Calculated properties

[r2SCAN+rVV10] Cs₂Cu₄O₃ (C2/m, monoclinic): volume = 22.6 Å^3/atom
[r2SCAN] WB₄ (P6₃/mmc, hexagonal): volume = 8.3 Å^3/atom
[r2SCAN] AgCuZnCl4 (Pc): volume = 24.4 Å^3/atom
[r2SCAN+rVV10] BaInGeH (R3m, rhombohedral): volume = 24.3 Å^3/atom
[r2SCAN+rVV10] Rb₂Zn₅O₆ (P4̄m2, tetragonal): volume = 14.3 Å^3/atom
[r2SCAN] Ra₂BaTiO₅ (I4/mcm, tetragonal): volume = 18.7 Å^3/atom
[r2SCAN+rVV10] NeWS₂ (P6̄m2, hexagonal): volume = 19.0 Å^3/atom
[r2SCAN+rVV10] LaH₂ (P3m1, trigonal): volume = 14.8 Å^3/atom; vs observed: LaH2 (Fm-3m): volume = 15.00 Å³/atom (diffraction)